We ran GGA-PBEsol on OsMn2Si (F-43m) (remark: not the ground state) and found that its DOS within ~0.2 eV of E_F is 0.344 states/eV per atom, its mean magnitude of the group velocity on the Fermi surface is 2.532 10⁵ m/s, its spin polarization around the Fermi energy is 61.64 %, its VRH shear modulus G is 136.9 GPa, its Young's modulus (Voigt–Reuss–Hill average) is 352.1 GPa and its elastic constant C11 is 410.6 GPa. We ran r2SCAN+D3(BJ) on Pd2Pt2Te6SeS (Cm) and found that its computed energy gap is 0.00 eV. When indium bismuthide (P4/nmm) (+2.4% biaxial strain in the (001) plane, other dimensions held) is calculated with rev-vdW-DF2, the computed energy gap is 0.00 eV. When TiSi3C4 (R3m) is calculated with HSE, the average electron effective mass is 0.84 m_e. We ran GGA-PBEsol on In3AlMg2Se8 (R-3m) and found that its polycrystalline P-wave velocity is 4.133 km s⁻¹, its S-wave velocity of the polycrystalline material is 2.010 km s⁻¹ and its Debye temperature from elastic constants is 230.6 K. We ran GGA-PBEsol on W4Pd (Fmmm) and found that its DOS within ~0.2 eV of E_F is 0.557 states/eV per atom. We ran SOGGA on In2Cd3MgCa6 (I4mm) and found that its formation energy from the elements is -0.34 eV per atom. When AlIn2N3 (P3m1) (at 15 GPa) is calculated with vdW-DF-cx, the V/N is 12.9 Å³ per atom. We ran HSE on InGa3AlN5 (R3m) (-0.8% biaxial strain in the (0001) plane) and found that its V/N is 11.8 Å³ per atom. We ran GGA-PBEsol on T′-lanthanum cuprate (+1% biaxial strain in the (001) plane) and found that its V/N is 14.2 Å³ per atom. When unstrained La2CuO4 (Cmce) is measured, the volume is 13.63 Å³/atom (diffraction). We ran GGA-PBEsol on Ca2K2SbAs (P4mm) and found that its V/N is 35.2 Å³ per atom. When Cu2HgSnTe3Se (Cm) is calculated with MACE-MPA-0 (machine-learned potential), the V/N is 29.8 Å³ per atom. When AuNa4IBrCl (P2/m) (+1.6% uniaxial strain along [001]) is calculated with r²SCAN, the lowest Γ-point phonon frequency excluding acoustic modes (imaginary reported as negative) is 37.34 cm^-1, the average electronic part of the relative permittivity is 3.454 and the directionally averaged long-wavelength refractive index is 1.859. When Zn2Cu4SiGeS8 (Pm) (on the lattice of Cu4Cd2SiGeS8) is calculated with GGA-PBEsol, the lowest Γ-point phonon frequency excluding acoustic modes (imaginary reported as negative) is 65.37 cm^-1. When Cs3Cl2Br (P-3m1) is calculated with r²SCAN, the computed energy gap is 5.08 eV. We ran r2SCAN+rVV10 on NiSe6Br2 (P-1) (on the lattice of PdSe6Br2) and found that its lowest Γ-point phonon frequency excluding acoustic modes (imaginary reported as negative) is 53.91 cm^-1. When CuPtSr2 (R3m) is calculated with GGA-PBEsol (remark: without LO-TO splitting), the maximum zone-center phonon frequency (no LO-TO splitting) is 198 cm^-1. We ran HSE on Y3ZnN (Pm-3m) and found that its DOS within ~0.2 eV of E_F is 0.646 states/eV per atom, its VRH shear modulus G is 66.30 GPa, its Young's modulus (Voigt–Reuss–Hill average) is 158.0 GPa, its elastic constant C11 is 173.9 GPa, its elastic constant C12 is 41.29 GPa and its elastic constant C44 is 66.28 GPa. We ran WC on 1T-PdSe2 (P-3m1) (+2% uniaxial strain along [0001]) and found that its DOS within ~0.2 eV of E_F is 0.412 states/eV per atom and its mean magnitude of the group velocity on the Fermi surface is 4.894 10⁵ m/s. When ordered InP0.5Sb0.5 (Cm) is calculated with PBEsol+D3 (remark: doubtful: it includes the strain energy of another functional's geometry), the formation energy from the elements is -0.12 eV per atom. When LuScAl2O6 (R3) is calculated with MACE-MPA-0 (machine-learned potential), the formation energy from the elements is -3.42 eV per atom. We ran DFT-LDA on TiTaCN (Pmm2) and found that its formation energy from the elements is -0.90 eV per atom. We ran r²SCAN on AlZnAu2Li (P3m1) (on the lattice of MgAu2ZnAl) and found that its average nearest-neighbor distance ⟨d_NN⟩ is 2.582 Å and its average distance from the Li site to its 12 nearest neighbors is 2.929 Å. We ran PET-OMat-S+D3(BJ) (machine-learned potential) on Li3SbSe3S (Cm) and found that its VRH shear modulus G is 11.60 GPa, its Young's modulus (Voigt–Reuss–Hill average) is 30.93 GPa, its maximum phonon frequency at Γ (simulation cell) is 418.0 cm^-1, its formation energy referenced to the I-42m phases of Li3SbS4 and Li3SbSe4 is -0.122 meV/atom, its polycrystalline Poisson's ratio ν (Hill average) is 0.333 and its polycrystalline P-wave velocity is 3.546 km s⁻¹.